DFT results

With AM05, we obtain for a Sn-on-Ge substitution in rhombohedral GeTe (substituted fraction x = 1/27) a computed largest Eg near the Fermi energy of 0.432 eV and a computed energy of the lowest unoccupied state relative to the highest occupied state of 0.432 eV. In the lab, undoped GeTe (distorted rock salt, R3m) shows a band gap of 0.6 eV.
With vdW-DF-cx, we obtain for Sr3MnFeO7 (space group I4mm) (remark: doubtful) a spin polarization P close to the Fermi level of -24.50 %.
Calculations on cubic Ga₂IrCr (space group Fm-3m) with r2SCAN (remark: doubtful: it includes the strain energy of another functional's geometry) yield an E_f of -0.4 eV per atom.
With PBEsol, we obtain for Pb substituting for In in MgRh3In2 (space group P4/mmm) (1 in 8) a substitution energy of 1.1 eV.
Calculations on a neutral Mg-on-Te antisite defect (site 4 of 4) in orthorhombic Zn₅Mg₂Te₇ (space group Imm2) (28-site supercell) with HSE06 yield a computed largest Eg near the Fermi energy of 1.210 eV and a computed energy of the lowest unoccupied state relative to the highest occupied state of 1.210 eV.
Calculations on the (110) surface plane of tetragonal Au₂IrMg₃ (space group P4/mmm) (thickness t = 8.8 Å) with HSE03 yield a WF of 4.2 eV.
With PBEsol, we obtain for a Sn-on-Ga substitution in tetragonal GaZn₃Sr (space group I4mm) (substituted fraction x = 1/5) a density of electronic states g(E) within roughly 0.4 eV on either side of the Fermi level of 0.419 states/eV per atom.
With r2SCAN, we obtain for the (11-20) surface plane of trigonal NbZnF₆ (space group P312) (thickness t = 12.5 Å) a WF of 4.9 eV.
With PBEsol, we obtain for tetragonal PdSrP (space group I4₁md) (remark: without LO-TO splitting) a top zone-centre optical mode of 314 cm⁻¹.
Calculations on I substituting for Te (4-fold site) in Pd3Te4 (space group C2/m) (1 in 16) with r2SCAN yield a density of electronic states g(E) within roughly 0.4 eV on either side of the Fermi level of 0.511 states/eV per atom.
With r²SCAN+D3(BJ), we obtain for a free-standing 2D crystal of trigonal SbSeCl (space group P3m1) (thickness of 3 layers) a cleaving energy of 0.3 J/m2.
Calculations on a P-on-O substitution in Al₂ZnO₄ spinel (space group Fd-3m) (substituted fraction x = 1/16) with PBEsol yield a substitution energy of 8.3 eV.
With N12, we obtain for a neutral vacant Ir site (next to 8 Al, 2 Co and 4 Ir) in orthorhombic Al₃CoRhIr (space group Pmm2) (48-atom simulation cell, with respect to the elemental phases) (remark: doubtful: it includes the strain energy of another functional's geometry) an E_form of 1.7 eV.
Calculations on a neutral Ti-on-Mo antisite in TiMoAlN (space group P-3m1) (32-atom cell) with r2SCAN yield an avg. 1NN radial relaxation around the defect (+ outward, − inward) of 0.000 angstrom and a largest displacement of a host atom of 0.044 angstrom.
With BEEF-vdW, we obtain for a P-on-Al substitution (site 2 of 2) in monoclinic Al₄SrO₇ (space group C2/c) (substituted fraction x = 1/16) (remark: doubtful: it includes the strain energy of another functional's geometry) a substitution energy of 5.1 eV.
With HSE06, we obtain for an In-on-Pd substitution in orthorhombic SnPd₂Ba₅ (space group Fmmm) (substituted fraction x = 1/8) a computed energy of the lowest unoccupied state relative to the highest occupied state of 0.000 eV.
With HISS, we obtain for a free-standing 2D crystal of hexagonal ZnSnSe₂ (space group P6₃mc) (thickness of 3 layers) (remark: doubtful) a conduction band minimum below the vacuum level of 6.8 eV.
With sX-LDA, we obtain for a free-standing 2D crystal of Ge₂Si₁₀H₃ (Br substitution at the outermost H sites) an ionisation energy of 5.8 eV.
Calculations on trigonal MoNbN₂ (space group P-31m) with HSE12 yield a computed band-gap energy of 0.0 eV.
With rev-vdW-DF2, we obtain for orthorhombic Cu₅Au (space group Cmmm) a density of electronic states g(E) within roughly 0.4 eV on either side of the Fermi level of 0.290 states/eV per atom.
Calculations on the (100) surface plane of tetragonal GaIr₂LaGe (space group P4/nmm) (thickness t = 6.3 Å) with r2SCAN yield a surface energy γ of 1.4 J/m2.
With PBEsol+DMFT, we obtain for Se substituting for C in Nb2GaC MAX phase (space group P63/mmc) (1 in 8) a long-time d-shell moment in the paramagnet (maximum over sites) of 0.129 Bohr magnetons and a largest instantaneous d-shell magnetic moment of 1.718 Bohr magnetons.
Calculations on trigonal HgScRbF₆ (space group P312) with SevenNet-0 (machine-learned potential) yield a C44 of 9.20 GPa and a Poisson's ratio from the Hill-averaged bulk and shear moduli of 0.331.
Calculations on a neutral vacant Fe site in tetragonal GaCoFe₂ (space group P4/mmm) (32-atom simulation cell, with respect to the elemental phases) with PET-OMat-S (machine-learned potential) yield an E_form of 1.4 eV.